Simulation summary

crystal	space group	case	functional	remark	result	experiment
4H-silicon carbide	P6<sub>3</sub>mc	relaxed from P63mc polymorph 1	HSE06@PBE	-	calculated smallest direct gap 4.399 eV	SiC (cubic, F-43m): smallest direct gap = 6.0 eV (300 K)
PdCoOS	R3m	uniaxial [0001] strain of +1.2%	PET-OMat-S (machine-learned potential)	-	energy relative to the unstrained cell 2.160 meV/atom; uniaxial stress, positive in tension 4.319 GPa	-
ScBN<sub>2</sub>	R3m	-	r2SCAN	-	electron effective mass 1.39 electron masses	-
Sr2ZrPbO6	P4mm	-	SevenNet-0 (machine-learned potential)	-	volume 15 Å³ per atom	-
In<sub>6</sub>TeS<sub>5</sub>	-	2D form, +1.5% uniaxial strain along the shortest lattice vector, other dimensions fixed	SevenNet-0 (machine-learned potential)	-	energy relative to the unstrained cell 0.923 meV/atom; uniaxial stress, positive in tension 0.565 N/m	-
Ga<sub>2</sub>AlP<sub>3</sub>	R3	-	HSE06@PBE	-	calculated band gap 2.2 eV	-
manganese antimonide (MnSb)	P6<sub>3</sub>/mmc	-	PBEsol	-	density 7.810 g/cm³; mean distance to the nearest neighbour 2.676 Å; lattice constant a 3.990 Å; lattice constant c 5.450 Å; mean distance from the Sb site to its 6 nearest neighbours 2.676 Å	density = 6.86 g/cm³ (NiAs type), a = 4.14, c = 5.789 Å (NiAs type, 298 K)
ScLaAl<sub>2</sub>O<sub>6</sub>	P-3m1	-	r2SCAN	-	calculated smallest direct gap 4.232 eV	-
Sn<sub>2</sub>GeSi<sub>5</sub>	Cm	uniaxial [100] strain of +2%	PBE	-	volume 25 Å³ per atom	-
spherocobaltite (cobalt carbonate)	-	on the lattice of MnCO3	MACE-MPA-0 (machine-learned potential)	-	lowest optical phonon at the zone centre (negative if imaginary) 84.65 cm⁻¹	-
indium nitride (InN)	-	-1.2% biaxial strain parallel to (0001)	PBE	-	volume 16 Å³ per atom	unstrained InN (P63mc): volume = 15.39 Å³/atom (diffraction)
Ga<sub>8</sub>TeSe<sub>7</sub>	P3m1	-2.4% (0001) biaxial strain, out-of-plane dimension fixed	optB88-vdW	-	calculated smallest direct gap 0.479 eV	-
ZrTiSnSe6	-	sheet, +1.2% biaxial strain in its plane	r2SCAN	-	mean distance to the nearest neighbour 2.617 Å; height between the outermost atoms 3.244 Å; shortest distance from Se to its first shell of neighbours 2.500 Å; longest distance from Se to its first shell of neighbours 2.830 Å	-
TiW	Cmmm	+3.6% [001] uniaxial strain, lateral dimensions fixed	EAM (force field)	without LO-TO splitting	highest zone-center phonon 248 cm⁻¹	-
ScP<sub>2</sub>S<sub>4</sub>I	P4/mmm	-	r2SCAN	-	lattice constant a 4.430 Å; lattice constant c 9.997 Å; density 3.064 g/cm³; mean distance to the nearest neighbour 2.422 Å; shortest distance from S to its first shell of neighbours 2.327 Å; longest distance from S to its first shell of neighbours 2.327 Å	-
ScAgBr<sub>4</sub>	P2/m	uniaxial [001] strain of -1.6%	PET-MAD-S 1.6+D3(BJ) (machine-learned potential)	-	energy relative to the unstrained cell 0.846 meV/atom; uniaxial stress, positive in tension -0.581 GPa	-
Pb<sub>2</sub>ZrHfO<sub>6</sub>	P4/mmm	-	SevenNet-l3i5 (machine-learned potential)	-	lowest optical phonon at the zone centre (negative if imaginary) -124.6 cm⁻¹	-
Ti2NbVSi8	C222	-	PBEsol	-	volume 14 Å³ per atom	-
Bi<sub>2</sub>Te<sub>2</sub>S	R-3m	+1.2% biaxial strain parallel to (0001)	PBE+D3(BJ)	without LO-TO splitting	highest zone-center phonon 189 cm⁻¹	-
LaH3	Fm-3m	-1% uniaxial strain along [110]	revPBE	without LO-TO splitting	highest zone-center phonon 943 cm⁻¹	-
PtCoNi<sub>2</sub>Ge<sub>2</sub>Si<sub>2</sub>	Pm	-1% biaxial strain parallel to (010)	PBEsol	-	calculated band gap 0.0 eV	-
CdMg2ZnS3Se	Cm	+2.4% biaxial strain in the (001) plane	PBE0@PBE	-	calculated smallest direct gap 3.587 eV	-
rhodium triantimonide (RhSb<sub>3</sub>)	Im-3	+1.2% biaxial strain parallel to (001)	revTPSS	-	energy relative to the unstrained cell 4.646 meV/atom; mean in-plane stress, positive in tension 2.458 GPa	-
PbSiC<sub>2</sub>	P-6m2	-	r²SCAN+rVV10	-	elastic constant C44 4.50 GPa; Poisson's ratio (Hill average) 0.335	-